Computed values

At the r²SCANh level, AlCd2NaSe3S [Cm, no. 8] shows a theoretical smallest direct gap of 2.582 eV. In the lab, LiO (P63/mmc) shows an optical gap of 3.0 eV (powder, 295 K, UV/Vis diffuse reflectance). According to DFT (r2SCAN), hexagonal dilithium peroxide [P6_3/mmc, no. 194] has a theoretical smallest direct gap of 2.837 eV. According to GW (G0W0@HSE06), Mg2GaBiO6 [R3] has a theoretical smallest direct gap of 3.565 eV. According to hybrid DFT (HSE06), ScGaAlN3 (scandium gallium aluminum nitride) [P3m1, no. 156] (biaxial ε∥ = +1.5%, (0001) plane) has a theoretical smallest direct gap of 3.410 eV. According to HSE06+D3(BJ), ZrHf2SSe5 [P3m1, no. 156] has a theoretical smallest direct gap of 1.776 eV and a hole mass (harmonic mean over directions) of 0.299 m_e. According to hybrid DFT (HSE06), In3AlP2Sb2 [Pmm2] (on the lattice of In3AlAs2Sb2) has a theoretical smallest direct gap of 0.530 eV. At the hybrid DFT (HSE06) level, Sn3HfO8 (tin hafnium oxide) [Immm, no. 71] shows a theoretical smallest direct gap of 3.551 eV. At the hybrid DFT (HSE06) level, Al2GaP2As [I-4m2, no. 119] (+4.5% biaxial strain parallel to (001), zero out-of-plane strain) shows a theoretical smallest direct gap of 2.057 eV. According to HSE06+D3, LuHTeSe [Pm] (on the lattice of YHTeSe) has a theoretical smallest direct gap of 2.291 eV. At the DD-PBE0 level, AuAlS2 (gold aluminum sulfide) [P2/c, no. 13] (uniaxial strain ε = +1.5% along [001]) shows a theoretical smallest direct gap of 2.257 eV. According to r²SCANh, Cs2TlVSe4 (cesium thallium vanadium selenide) [I-42m, no. 121] (uniaxial strain ε = -1.5% along [110]) has a theoretical smallest direct gap of 2.521 eV, an energy relative to the unstrained cell of 0.063 meV/atom and a uniaxial stress, positive in tension of -0.036 GPa. At the hybrid DFT (HSE06) level, Sr2CaS3 (strontium calcium sulfide) [P-3m1, no. 164] shows a theoretical smallest direct gap of 4.072 eV. According to hybrid DFT (HSE06), Ca2LaNbO6 (calcium lanthanum niobium oxide) [R-3, no. 148] has a theoretical smallest direct gap of 5.146 eV. According to DFT-PBEsol, LuAlNb2O8 [Cm] has a theoretical smallest direct gap of 3.363 eV. According to DD-r²SCANH, NaTlI2 (sodium thallium iodide) [R3m, no. 160] has a theoretical smallest direct gap of 4.278 eV. At the hybrid DFT (HSE06) level, ordered ZnS0.75Te0.25 [R3m, no. 160] shows a theoretical smallest direct gap of 1.208 eV.